DFT results

Task: estimate the MACE-MPA-0 (machine-learned potential) result for MgZnS2 (R3m).
Answer: B$_{0}$ 63 GPa

Task: estimate the PET-MAD-S 1.6+D3(BJ) (machine-learned potential) result for Hf3Si3N8 (R3).
Answer: B$_{0}$ 159 GPa

When Mo (Im-3m) is measured, the bulk modulus is 260.8 GPa (body-centred cubic, ultrasonic).
Task: estimate the GGA-PBEsol result for body-centered cubic molybdenum (remark: doubtful).
Answer: B$_{0}$ 281 GPa

Q: What does CHGNet 0.3.0 (machine-learned potential) give for BaSrNiO3 (Imm2)?
A: The B$_{0}$ is 74 GPa.

Q: What does MACE-MPA-0 (machine-learned potential) give for AgNi$_{2}$Sn (#225)?
A: The B$_{0}$ is 132 GPa.

Experiment gives AlP (F-43m) a bulk modulus of 95 GPa.
Task: estimate the SevenNet-0 (machine-learned potential) result for zinc-blende aluminum monophosphide (#216).
Answer: B$_{0}$ 86 GPa

Task: estimate the GFN1-xTB (tight binding) result for As$_{5}$Ga$_{5}$InSb (#156).
Answer: B$_{0}$ 58 GPa

Task: estimate the PET-OMat-S (machine-learned potential) result for Ni$_{2}$Si$_{3}$Sm (#191).
Answer: B$_{0}$ 130 GPa

In experiments on HfN (Fm-3m), the bulk modulus is 260 GPa.
Task: estimate the optB88-vdW result for δ-hafnium(III) nitride.
Answer: B$_{0}$ 276 GPa

Task: estimate the PET-MAD-S 1.6 (machine-learned potential) result for K$_{6}$NbSe$_{8}$Ta (#146).
Answer: B$_{0}$ 17 GPa

Q: What does MACE-MPA-0 (machine-learned potential) give for HgPb$_{6}$Se$_{8}$Zn (#10)?
A: The B$_{0}$ is 25 GPa.

Task: estimate the GGA-PBEsol result for ITa$_{2}$ (#12).
Answer: B$_{0}$ 114 GPa

Measurements on WO3 (P21/c) find a bulk modulus of 27 GPa.
Q: What does r²SCAN give for cubic tungstia?
A: The B$_{0}$ is 256 GPa.

In the lab, CoSi2 (Fm-3m) shows a bulk modulus of 158 GPa (298 K, 660 Å film on Si(100), from fitted C11 and C12, Brillouin scattering).
Q: What does GFN1-xTB (tight binding) give for fluorite-type cobalt disilicide?
A: The B$_{0}$ is 173 GPa.

Task: estimate the Stillinger-Weber (force field) result for HgSTeZn (#115).
Answer: B$_{0}$ 67 GPa

Task: estimate the GGA-PBEsol result for NbO$_{6}$Sr$_{2}$Ti (#123).
Answer: B$_{0}$ 186 GPa

In experiments on Ir2P (Fm-3m), the bulk modulus is 306 GPa (cubic anti-fluorite (CaF2-type), 300 K, synchrotron powder XRD in diamond anvil cell).
Q: What does PET-OMat-S (machine-learned potential) give for antifluorite diiridium phosphide?
A: The B$_{0}$ is 272 GPa.

Task: estimate the PBE+D3(BJ) result for niobium(V) fluoride (#87).
Answer: B$_{0}$ 20 GPa

Experiment gives S (orthorhombic, Fddd) a bulk modulus of 7.61 GPa.
Task: estimate the GGA-PBE result for elemental sulfur (#51).
Answer: B$_{0}$ 19 GPa

Q: What does MACE-MPA-0 (machine-learned potential) give for MoO$_{6}$W (#11)?
A: The B$_{0}$ is 135 GPa.

Experiment gives CsPbI3 (Pnma) a bulk modulus of 14 GPa (powder, synchrotron XRD in a diamond anvil cell).
Q: What does PBE+D3(BJ) give for alpha-caesium lead triiodide (#221)?
A: The B$_{0}$ is 18 GPa.

Q: What does r²SCAN give for Ca$_{2}$In$_{2}$O$_{5}$ (#25)?
A: The B$_{0}$ is 96 GPa.

Q: What does PET-OMat-S (machine-learned potential) give for Co$_{2}$CuNi (#8)?
A: The B$_{0}$ is 185 GPa.

Task: estimate the MACE-MPA-0 (machine-learned potential) result for AlInN$_{3}$Y (#156).
Answer: B$_{0}$ 166 GPa

Task: estimate the PET-OMat-S (machine-learned potential) result for ClCu$_{2}$N (#5).
Answer: B$_{0}$ 81 GPa

Q: What does MACE-MPA-0 (machine-learned potential) give for antiperovskite Fe$_{3}$NNi (using the Fe$_{3}$PdN cell parameters)?
A: The B$_{0}$ is 154 GPa.

In the lab, ScN (Fm-3m) shows a bulk modulus of 221 GPa (powder, synchrotron XRD in a diamond anvil cell to 53.9 GPa).
Task: estimate the GGA-PBE result for h-scandium(III) nitride (wurtzite starting geometry).
Answer: B$_{0}$ 161 GPa

Q: What does r²SCAN give for manganese monoselenide (#36)?
A: The B$_{0}$ is 52 GPa.

Task: estimate the GGA-PBEsol result for AgCuI$_{2}$ (#156).
Answer: B$_{0}$ 40 GPa

Q: What does rVV10 give for MoSe$_{4}$W (#164)?
A: The B$_{0}$ is 51 GPa.

Q: What does DFT-LDA give for Laves phase Bi$_{2}$Cs (using the RbBi$_{2}$ cell parameters)?
A: The B$_{0}$ is 40 GPa.

Task: estimate the PET-OMat-S (machine-learned potential) result for Al$_{2}$CoCu (#123).
Answer: B$_{0}$ 140 GPa